DFT results

formula, space group, theory, result, measured
cadmium(II) selenide, "P3_121, trigonal", PET-MAD-S 1.6 (machine-learned potential), average volume per atom 25.5 Å³/atom, CdSe (P63mc): volume = 28.05 Å³/atom (diffraction)
Cu4InSc, "F-43m, cubic", HSE06, density of states N(E) averaged over approximately EF ± 0.2 eV 0.083 states/eV per atom, -